Computed values

| formula | space group | case | expt. | method | remark | volume [Å³ per atom] |
|---|---|---|---|---|---|---|
| LaTiGe | P4/nmm | - | - | PBEsol | - | 22.3 |
| AuCuF2 | R3m | at 1.5 GPa | - | PET-OMat-S (machine-learned potential) | - | 13.6 |
| ZrWMo2N4 | P2/m | - | - | PBEsol | - | 10.3 |
| Mo2O3S3 | Cmm2 | - | - | PBE+D3(BJ) | - | 22.0 |
| Ba2PdWO6 | Fm-3m | - | - | r2SCAN | - | 14.1 |
| CsAuBr2Cl | Cm | at 0.5 GPa | - | SevenNet-l3i5 (machine-learned potential) | doubtful | 33.6 |
| InBNP | P3m1 | - | - | PBEsol | - | 13.7 |
| niobium subcarbide (Nb2C) | Fd-3m | - | - | PBEsol | - | 13.9 |
| Hg2GaAlO4 | P-3m1 | - | - | SevenNet-l3i5 (machine-learned potential) | - | 13.1 |
| bcc iron | Im-3m | -3.6% uniaxial strain along [001] | unstrained Fe (Im-3m): volume = 11.76 Å³/atom (298 K, diffraction) | r2SCAN | - | 11.8 |
| SnGeSi2O8 | Imm2 | - | - | PBE | - | 9.7 |
| TaTiSi2 | Cmmm | -1% biaxial strain in the (001) plane | - | PBE | - | 15.2 |